Pb2MgZnS4 (Pmm2) was studied in r²SCAN, where its mean electron mass equals 0.35 electron masses.
MoCu$_2$Se$_4$ (I$\bar{4}$2m) was studied in LDA, where its bulk modulus equals 34 GPa.
Measurements on HgS (F-43m) find a volume of 25.05 Å³/atom (diffraction). HgS (R3m) was studied in PET-OMAD-S (machine-learned potential), where its volume equals 25.3 Å³ per atom.
Within HSE06, ZrNbSi$_2$Bi$_2$ (P4mm) (-1.2% [001] uniaxial strain) is found to have a calculated band gap of 0.00 eV.